## ordered Cd0.75Zn0.25S in P-43m, cubic, under biaxial strain of +1% in the (001) plane
PBE+D3 results
atomic volume: 23.5 A^3/atom

## RbAs in P212121, at 3 GPa
PBEsol results
atomic volume: 29.8 A^3/atom
measured: RbAs (P212121) at ambient pressure: volume 34.27 Å³/atom (diffraction)

## beta-GaSe in P63/mmc
CHGNet 0.3.0+D3(BJ) (machine-learned potential) results
atomic volume: 23.8 A^3/atom
measured: volume 24.13 Å³/atom (diffraction)

## Cs2AuAsI6 in P4/mmm, tetragonal, 67% unlike-species pairs, P4/mmm ordering
PBEsol results
atomic volume: 37.8 A^3/atom

## ZrTiSiGe in Pmmm, orthorhombic
PBEsol results
atomic volume: 16.5 A^3/atom

## Cd3Hg2S3Se2 in R3m, rhombohedral, under biaxial strain of -0.5% in the (0001) plane
Stillinger-Weber (force field) results
atomic volume: 25.9 A^3/atom

## ScTa in P4/mmm, tetragonal
PBE results
atomic volume: 20.2 A^3/atom

## InPb in R-3m, rhombohedral
PBE results
atomic volume: 30.0 A^3/atom

## Cd2Zn3Se2Te3 in Cm, monoclinic
SevenNet-l3i5 (machine-learned potential) results
atomic volume: 29.6 A^3/atom

## Li4WO4 in I4/m, tetragonal
PBE results
atomic volume: 10.5 A^3/atom

## PbZrTa2Se8 in Cm, monoclinic
PBE results
atomic volume: 29.8 A^3/atom

## beta-diplatinum silicide
r2SCAN results
atomic volume: 14.6 A^3/atom
measured: Pt2Si (I4/mmm): volume 15.49 Å³/atom (diffraction)

## In3GaTe3Se in Immm, orthorhombic, +2.4% uniaxial strain parallel to [100]
r2SCAN results
atomic volume: 28.3 A^3/atom

## anatase titanium dioxide, -1% uniaxial strain parallel to [110]
PBEsol results
atomic volume: 11.3 A^3/atom
measured: unstrained TiO2 (I41/amd): volume 11.35 Å³/atom (298 K, diffraction)

## Zn3S2Se in P3m1, trigonal, under biaxial strain of +2.4% in the (0001) plane
PBEsol results
atomic volume: 20.9 A^3/atom

## InGa2Sb3 in P3m1, trigonal
PBEsol results
atomic volume: 30.6 A^3/atom

## Au2NiIn in Pmmm, orthorhombic
PET-OMat-S (machine-learned potential) results
atomic volume: 16.9 A^3/atom

## Cr2O3 in R-3c
r2SCAN results
atomic volume: 9.7 A^3/atom
measured: volume 9.65 Å³/atom (diffraction)

## MnCoSn4 in I422, +1.5% biaxial strain in the (110) plane
PBE results
remark: doubtful
atomic volume: 19.8 A^3/atom

## Tl4AsF in R-3m, +2% uniaxial strain along [11-20]
SevenNet-0 (machine-learned potential) results
atomic volume: 28.6 A^3/atom

## NiAs-type manganese selenide in P63/mmc, hexagonal, under biaxial strain of +2% in the (0001) plane
PBE results
atomic volume: 19.6 A^3/atom
measured: unstrained MnSe (P63mc): volume 24.70 Å³/atom (diffraction)

## AlB7P8 in Pmm2
PET-MAD-S 1.6+D3(BJ) (machine-learned potential) results
atomic volume: 16.9 A^3/atom

## WMoGe2Si2 in Cm, monoclinic
r2SCAN results
atomic volume: 14.2 A^3/atom

## PbO in Cmce
vdW-DF-cx results
remark: doubtful: this method may have relaxed the cell to another structure than the given one
atomic volume: 18.7 A^3/atom
measured: PbO (P4/nmm): volume 19.68 Å³/atom (77 K, diffraction)